{"formula": "HfW₂VO₈", "sg": "P2/m", "xc": "MACE-MPA-0 (machine-learned potential)", "wavenumber of the lowest-lying optical phonon at the Brillouin zone centre (negative if imaginary) [cm^-1]": -183.6}
{"formula": "HfS₂ (hafnium disulfide)", "sg": "P2₁/c", "xc": "DFT (PBE)", "wavenumber of the lowest-lying optical phonon at the Brillouin zone centre (negative if imaginary) [cm^-1]": 69.14}
{"formula": "RuCo₂Si₆", "sg": "P3̄m1", "xc": "DFT (PBEsol)", "wavenumber of the lowest-lying optical phonon at the Brillouin zone centre (negative if imaginary) [cm^-1]": 101.3}
{"formula": "WC-type NbN", "sg": "P-6m2", "xc": "DFT (PBEsol)", "wavenumber of the lowest-lying optical phonon at the Brillouin zone centre (negative if imaginary) [cm^-1]": 525.1}
{"formula": "cubic PbHfO3", "sg": "Pm-3m", "xc": "DFT (PBE)", "remark": "doubtful", "wavenumber of the lowest-lying optical phonon at the Brillouin zone centre (negative if imaginary) [cm^-1]": -105.3}
{"formula": "InAl5As6", "sg": "Pmm2", "xc": "GFN1-xTB (tight binding)", "wavenumber of the lowest-lying optical phonon at the Brillouin zone centre (negative if imaginary) [cm^-1]": -26.19}
{"formula": "ordered In₀.₅Al₀.₅N", "sg": "P3m1", "xc": "DFT (PBEsol)", "wavenumber of the lowest-lying optical phonon at the Brillouin zone centre (negative if imaginary) [cm^-1]": 142.9}
{"formula": "Ga4AlN5", "sg": "R3m", "xc": "PET-MAD-S 1.6 (machine-learned potential)", "wavenumber of the lowest-lying optical phonon at the Brillouin zone centre (negative if imaginary) [cm^-1]": 91.99}
{"formula": "HgCd₂S₂Se", "sg": "P3m1", "xc": "DFT (PBE)", "wavenumber of the lowest-lying optical phonon at the Brillouin zone centre (negative if imaginary) [cm^-1]": 21.37}
{"formula": "Cd4Pb2S5Te", "sg": "P3m1", "xc": "PET-MAD-S 1.6+D3(BJ) (machine-learned potential)", "wavenumber of the lowest-lying optical phonon at the Brillouin zone centre (negative if imaginary) [cm^-1]": -25.11}
{"formula": "BiSbSe₃", "case": "atomically thin sheet, in-plane εxx = εyy = -1%", "xc": "PET-MAD-S 1.6 (machine-learned potential)", "wavenumber of the lowest-lying optical phonon at the Brillouin zone centre (negative if imaginary) [cm^-1]": 41.73}
{"formula": "C15 TaV2", "sg": "Fd-3m", "case": "+2% uniaxial strain along [001]", "xc": "MACE-MPA-0 (machine-learned potential)", "wavenumber of the lowest-lying optical phonon at the Brillouin zone centre (negative if imaginary) [cm^-1]": 127.4}
{"formula": "PtS₂ (platinum disulfide)", "sg": "P3̄m1", "case": "+3% strain along [11̄00], no Poisson relaxation", "xc": "PBE+D3(BJ)", "wavenumber of the lowest-lying optical phonon at the Brillouin zone centre (negative if imaginary) [cm^-1]": 281.6}
{"formula": "ordered W₀.₅Mo₀.₅S₂", "case": "atomically thin sheet, in-plane εxx = εyy = +0.75%", "xc": "DFT (PBEsol)", "wavenumber of the lowest-lying optical phonon at the Brillouin zone centre (negative if imaginary) [cm^-1]": 142.1}
{"formula": "beta-Si3N4", "sg": "P63/m", "case": "started as P63/m", "xc": "DFT (PBEsol)", "wavenumber of the lowest-lying optical phonon at the Brillouin zone centre (negative if imaginary) [cm^-1]": 174.4, "one-third of the trace of the high-frequency dielectric tensor": 4.307, "n_avg (long-wavelength limit, mean over directions)": 2.075, "Δn (ne − no)": 0.019, "experimental value": "electronic permittivity 4, refractive index 2.05 (β, at 589 nm, least principal value, depends strongly on additives or impurities)"}
{"formula": "GaP (gallium phosphide)", "sg": "Pa3̄", "xc": "PET-OMAD-S (machine-learned potential)", "wavenumber of the lowest-lying optical phonon at the Brillouin zone centre (negative if imaginary) [cm^-1]": 84.91}
{"formula": "ordered In₀.₇₅Ga₀.₂₅P", "sg": "P4̄m2", "xc": "DFT (PBE)", "wavenumber of the lowest-lying optical phonon at the Brillouin zone centre (negative if imaginary) [cm^-1]": 59.68}
{"formula": "ordered Sn₀.₅Si₀.₂₅Ge₀.₂₅O₂", "sg": "Immm", "xc": "rigid-ion Morse (force field)", "wavenumber of the lowest-lying optical phonon at the Brillouin zone centre (negative if imaginary) [cm^-1]": -78.42}
{"formula": "ordered W₀.₇₅Mo₀.₂₅O₃", "sg": "P4/mmm", "xc": "PET-MAD-S 1.6 (machine-learned potential)", "wavenumber of the lowest-lying optical phonon at the Brillouin zone centre (negative if imaginary) [cm^-1]": -335.1}
{"formula": "Sc₂GaN₃", "sg": "P3̄m1", "case": "(0001) plane strained biaxially by -2.25%", "xc": "MACE-MPA-0 (machine-learned potential)", "wavenumber of the lowest-lying optical phonon at the Brillouin zone centre (negative if imaginary) [cm^-1]": 115.0}
{"formula": "Ag₂Se (silver selenide)", "sg": "I4/mmm", "xc": "r2SCAN meta-GGA", "wavenumber of the lowest-lying optical phonon at the Brillouin zone centre (negative if imaginary) [cm^-1]": 65.67}
{"formula": "AuCuSn₈", "sg": "C222", "xc": "PET-OMat-S (machine-learned potential)", "wavenumber of the lowest-lying optical phonon at the Brillouin zone centre (negative if imaginary) [cm^-1]": 35.33}
{"formula": "Rh3Cu3Al2", "sg": "R-3m", "xc": "MACE-MPA-0 (machine-learned potential)", "wavenumber of the lowest-lying optical phonon at the Brillouin zone centre (negative if imaginary) [cm^-1]": 66.30}
{"formula": "Nb₂O₅ (niobium pentoxide)", "sg": "C2/m", "xc": "SevenNet-l3i5 (machine-learned potential)", "wavenumber of the lowest-lying optical phonon at the Brillouin zone centre (negative if imaginary) [cm^-1]": 88.93}
{"formula": "Rb₅AuSb₂", "sg": "R3̄m", "xc": "MACE-MPA-0 (machine-learned potential)", "wavenumber of the lowest-lying optical phonon at the Brillouin zone centre (negative if imaginary) [cm^-1]": 31.86}
{"formula": "V₂SiN₂S₂", "sg": "P6̄m2", "xc": "DFT (PBE)", "wavenumber of the lowest-lying optical phonon at the Brillouin zone centre (negative if imaginary) [cm^-1]": 147.3}
{"formula": "TiV", "sg": "R3̄m", "xc": "MEAM (force field)", "wavenumber of the lowest-lying optical phonon at the Brillouin zone centre (negative if imaginary) [cm^-1]": 155.9}
{"formula": "AuCl", "sg": "P63/mmc", "xc": "DFT (PBE)", "remark": "doubtful", "wavenumber of the lowest-lying optical phonon at the Brillouin zone centre (negative if imaginary) [cm^-1]": -93.19}
{"formula": "LiAg₂Al", "sg": "Fm3̄m", "xc": "PBE+D3", "wavenumber of the lowest-lying optical phonon at the Brillouin zone centre (negative if imaginary) [cm^-1]": 107.0}
{"formula": "BiInSe₃", "case": "atomically thin sheet, in-plane εxx = εyy = +1.5%", "xc": "MACE-MPA-0 (machine-learned potential)", "wavenumber of the lowest-lying optical phonon at the Brillouin zone centre (negative if imaginary) [cm^-1]": 10.93}
{"formula": "MgZnSeTe", "sg": "Pmm2", "case": "+1% biaxial strain in the (001) plane", "xc": "WC", "wavenumber of the lowest-lying optical phonon at the Brillouin zone centre (negative if imaginary) [cm^-1]": 52.76}
{"formula": "Li2BiNbO6", "sg": "R-3", "xc": "SevenNet-0 (machine-learned potential)", "wavenumber of the lowest-lying optical phonon at the Brillouin zone centre (negative if imaginary) [cm^-1]": 79.57}